{"compound": "MnCrO₄", "space_group": "Cmcm", "method": "r2SCAN+U", "bulk elastic modulus [GPa]": 63}
{"compound": "CaLaCuSe2S", "space_group": "Cmcm", "method": "r2SCAN+rVV10", "net spin moment [μ_B/atom]": 0.00}
{"compound": "LiPtF₆", "space_group": "R-3", "method": "r²SCAN", "volume [Å^3/atom]": 12.0}
{"compound": "K₃VO₄", "space_group": "P2₁3", "method": "r²SCAN", "heat of formation [eV per atom]": -2.35}
{"compound": "Si", "space_group": "P41212", "system": "start: HSE06", "experimental value": "Si (diamond cubic, Fd-3m): band gap = 1.12 eV (300 K, absorptance spectroscopy with Tauc analysis)", "method": "GW (G0W0 from HSE06)", "calculated Eg [eV]": 2.00}
{"compound": "HgSc₂Se₄", "space_group": "P2/m", "method": "r2SCAN+rVV10", "net spin moment [μ_B/atom]": 0.00}
{"compound": "double perovskite Mn₂FeReO₆", "method": "r²SCAN", "density ρ [g cm⁻³]": 7.15, "energy above the convex hull of competing phases [meV atom⁻¹]": 101, "cohesive energy of the solid [eV per atom]": 5.32}
{"compound": "AgHSe", "space_group": "Ama2", "method": "r²SCAN", "net spin moment [μ_B/atom]": 0.00}